Calculated properties

Calculations on Cd2FeI6 in P-31m with HSE yield a calculated band gap of 3.0 eV. With HSE, we obtain for ScRhO3 in P21/c a calculated band gap of 3.0 eV. With HSE, we obtain for Li12Pa3WSe16 in P1 a calculated band gap of 1.3 eV. With r2SCAN+rVV10, we obtain for KCrO2 (potassium chromite) in P63/mmc a calculated band gap of 2.9 eV. With r²SCAN, we obtain for Pd12Cu6Ga in R-3 a calculated band gap of 0.0 eV. With r2SCANh, we obtain for Ag8MgAl7O16 in P-3m1 a calculated band gap of 0.0 eV. Calculations on TlTeF5 in Pnma with HSE yield a calculated band gap of 5.8 eV. Calculations on bismuthinite (Bi2S3) in Pnma with an optimally tuned hybrid with spin-orbit coupling yield a calculated band gap of 1.4 eV. When Bi2S3 (Pnma) is measured, the band gap is 1.3 eV (orthorhombic). Calculations on Sr3PbNiO6 in R-3c with HSE yield a calculated band gap of 3.8 eV. With DD-r2SCANH with spin-orbit coupling, we obtain for NaBiO2 in C2/c a calculated band gap of 2.7 eV. Calculations on LiLa4CoO8 in Cmmm with HSE yield a calculated band gap of 3.5 eV. With HSE, we obtain for AgIn24As7Se24 in P1 a calculated band gap of 0.9 eV. With HSE, we obtain for perovskite dysprosium chromite (remark: 4f levels left out) a calculated band gap of 4.4 eV. In the lab, it shows a band gap of 3.28 eV (powder, UV-Vis diffuse reflectance). With HSE, we obtain for CuCdAlTe3 in Cm a calculated band gap of 1.5 eV. Calculations on Li2MgSnSe4 in I-4 with r2SCAN+rVV10 yield a calculated band gap of 2.3 eV. Experiment gives Li2MgSnSe4 (orthorhombic diamond-like, Pmn21) a band gap of 2.62 eV (powder, 300 K, UV-vis-NIR diffuse reflectance). Calculations on Gd4C2I5 in Immm with HSE yield a calculated band gap of 0.0 eV. With HSE, we obtain for Be2Sn2As3P in C2 a calculated band gap of 1.3 eV. Calculations on InVO4 (indium vanadate) in I-4 with HSE yield a calculated band gap of 4.7 eV. Calculations on Ag8Cu8Hg8Ge7VS32 in I-4 with HSE yield a calculated band gap of 1.2 eV. Calculations on PbTcO3 in Imma with r²SCAN yield a calculated band gap of 1.3 eV. Calculations on Cs3W2N5 in I41 with an optimally tuned hybrid with spin-orbit coupling yield a calculated band gap of 3.2 eV. With r²SCAN, we obtain for KCu2VS4 in Ama2 a calculated band gap of 1.2 eV. Calculations on SrAlSiN3 in Pmc21 with HSE yield a calculated band gap of 4.5 eV. Calculations on VBe16Ge15As32 in P-4 with r2SCANh yield a calculated band gap of 0.8 eV.